Computed values

Calculations on hexagonal La2O3 (P-3m1) (+0.5% biaxial strain in the (0001) plane) with PBE+D3(BJ) yield a cell volume per atom of 16.5 A^3/atom. As measured, unstrained La2O3 (Ia-3) has a volume of 18.62 Å³/atom (diffraction).

Calculations on ordered Ta0.25Nb0.75O2 (C2/m) (+1% [100] uniaxial strain) with GGA-PBE yield a cell volume per atom of 12.0 A^3/atom.

With MACE-MPA-0+D3(BJ) (machine-learned potential), we obtain for BiSbSe2Te (R3m) a cell volume per atom of 29.1 A^3/atom.

Calculations on chalcopyrite CGSe with WC yield a cell volume per atom of 21.7 A^3/atom. Measurements on it find a volume of 21.76 Å³/atom (293 K, diffraction).

With GGA-PBEsol, we obtain for CsMoF3 (Pm-3m) a cell volume per atom of 17.5 A^3/atom.

Calculations on delafossite PdCoO2 (-1.5% [11-20] uniaxial strain) with GGA-PBEsol yield a cell volume per atom of 10.0 A^3/atom.

With GFN1-xTB (tight binding), we obtain for Ga5AlN6 (P3m1) (-0.5% [11-20] uniaxial strain) a cell volume per atom of 12.8 A^3/atom.

Calculations on InGaAlSb3 (P3m1) with r²SCAN yield a cell volume per atom of 31.1 A^3/atom.

Calculations on hexagonal trisodium phosphide (P6_3/mmc) with GGA-PBEsol yield a cell volume per atom of 23.0 A^3/atom. In the lab, it shows a volume of 23.32 Å³/atom (165 K, diffraction).

Calculations on Na4SnO4 (P-1) with GGA-PBE yield a cell volume per atom of 15.6 A^3/atom. Measurements on it find a volume of 15.05 Å³/atom (293 K, diffraction).

With GGA-PBEsol, we obtain for Zr3N4 (I-43d) a cell volume per atom of 15.6 A^3/atom.

With r²SCAN, we obtain for ScLuBiAlO6 (R3) a cell volume per atom of 12.1 A^3/atom.